1. rocksalt europium telluride: PBE0 lattice constant a 6.634 Å; vs observed: a = 6.598 Å
2. layered perovskite distrontium ruthenate (#139): r²SCAN longitudinal speed of sound 6.53 km/s, transverse speed of sound 3.64 km/s, Debye temperature 500 K; vs observed: Debye temperature 465 K (300 K, from elastic constants by resonant ultrasound spectroscopy)
3. α-molybdenum disilicide (#139): r²SCAN+D4 isotropic shear modulus 201 GPa, isotropic Young's modulus 465 GPa, isotropic Poisson's ratio 0.157, elastic constant C11 429 GPa, elastic constant C12 119 GPa, elastic constant C13 96.5 GPa; vs observed: shear modulus 191 GPa, Young's modulus 407 GPa, Poisson's ratio 0.165 (tetragonal, 298 K, about 95% dense, 5.966 g/cc), C11 417 GPa, C12 104.2 GPa, C13 87.5 GPa (C11b, single crystal, 0 K values)
4. LiNiPO₄ (lithium nickel phosphate) (#62): B3LYP spin moment of Ni 1.72 μB; vs observed: ordered moment 2.2 μB (olivine, for Ni)
5. wulfenite (PbMoO4) (I41/a): PBE0 (remark: of the electrons alone, at long wavelengths) refractive index 2.12, birefringence 0.0708; vs observed: refractive index 2.36 (at 632.8 nm), size of the birefringence 0.121 (wulfenite, at 589 nm)
6. rutile (titanium dioxide), geometry: r2SCAN: PBE0 calculated least direct gap 4.14 eV; vs observed: smallest direct gap 3.2 eV (rutile)
7. hexagonal WC (P-6m2): OFR2 formation energy -0.2 eV/atom; vs observed: formation enthalpy -9.1 kcal/mol (hexagonal)
8. monazite lanthanum phosphate, geometry: r2SCAN: DD-RSH-CAM with spin-orbit coupling calculated least direct gap 9.65 eV; vs observed: band gap 8.7 eV
9. corundum-type chromia: PBE+D3 lattice constant a 4.905 Å, lattice constant c 13.749 Å; vs observed: a = 4.954, c = 13.584 Å (hexagonal)
10. hexagonal rhenium diboride: r²SCAN longitudinal speed of sound 7.66 km/s, transverse speed of sound 4.79 km/s, Debye temperature 749 K; vs observed: Debye temperature 731 K (hexagonal ReB2 type, 295 K, from elastic constants, resonant ultrasound spectroscopy)
11. InCl3 (C2/m): PBE+D3 volume 27 Å³/atom
12. Fe₃P (triiron phosphide) (#82): vdW-DF-cx net magnetic moment 1.3 μB/atom; vs observed: saturation moment per atom 1.38 μB
13. BiP₂S₇Tl₂ (#15): GGA-PBEsol calculated band gap 1.9 eV
14. Cl₅Hg₇InS₆ (#2): PBE0 calculated least direct gap 3.26 eV
15. YB4 (P4/mbm): GGA-PBEsol formation energy -0.6 eV/atom; vs observed: formation enthalpy -261.7 kJ/mol (UB4 type, 298 K, reaction calorimetry with Pt)
16. AuCdCsS₂ (#67): revPBE+D3 volume 28 Å³/atom; vs observed: volume 27.93 Å³/atom (diffraction)
17. beta-silver telluride (#14): HSEsol volume 22 Å³/atom; vs observed: volume 22.61 Å³/atom (diffraction)
18. chalcopyrite CdSnAs2 (I-42d): vdW-DF2 volume 32 Å³/atom
19. perovskite potassium zinc fluoride (#221): HSEsol elastic constant C33 148 GPa, elastic constant C44 36.9 GPa, elastic constant C66 36.9 GPa; vs observed: C44 38.1 GPa
20. BaB₆ (barium hexaboride) (#221): r²SCANh volume 11 Å³/atom; vs observed: volume 11.11 Å³/atom (diffraction)
21. ZrTe3O8 (Ia-3): PBE0 lattice constant a 11.457 Å; vs observed: a = 11.308 Å (293 K, diffraction)
22. Y3Sc2Al3O12 (Ia-3d): PBE+D3 lattice constant a 12.339 Å; vs observed: a = 12.324 Å
23. rhombohedral Sb (R-3m): BEEF-vdW longitudinal speed of sound 2.77 km/s, transverse speed of sound 1.64 km/s, Debye temperature 154 K; vs observed: longitudinal speed of sound 3140 m/s (α-As type), transverse speed of sound 1800 m/s, or 1.8 km/s (295 K), Debye temperature 200 K (rhombohedral, 298 K, calorimetric)
24. anosovite-type tantalum(V) nitride: r²SCAN+D4 highest phonon at Γ with LO-TO splitting 961 cm⁻¹
25. CaFe₄Sb₁₂ (#204): optB88-vdW lattice constant a 9.214 Å; vs observed: a = 9.159 Å (polycrystal, powder X-ray diffraction)
26. IrSi₃ (iridium trisilicide) (#186): HSE06+D3 volume 15 Å³/atom; vs observed: volume 13.57 Å³/atom (diffraction)
27. Cd₃Cs₂Te₄ (#72): rev-vdW-DF2 lattice constant a 6.744 Å, lattice constant b 13.199 Å, lattice constant c 15.436 Å; vs observed: a = 6.667, b = 13.01, c = 15.39 Å (diffraction, on the paper's own axes)
28. cubic BaF2 (Fm-3m): PBE0 highest phonon at Γ with LO-TO splitting 337 cm⁻¹, LO phonon at Γ 337 cm⁻¹; vs observed: zone-centre LO phonon 338 cm⁻¹ (fluorite, F1u mode, infrared)
29. GaMo₄S₈ (#216): revTPSS lattice constant a 9.747 Å; vs observed: a = 9.74 Å (diffraction)
30. EuO (Fm-3m): PBEsol, at 300 K with vibrations, on the crystal relaxed again in that volume 16 Å³/atom; vs observed: volume 17.01 Å³/atom (diffraction)
31. NaP₂S₆Sm (#14): HSE06+D3 formation energy -1.1 eV/atom
32. YBCO-124 (Ba2YCu4O8): PBE+D3 volume 13 Å³/atom; vs observed: volume 13.42 Å³/atom (11 K, diffraction)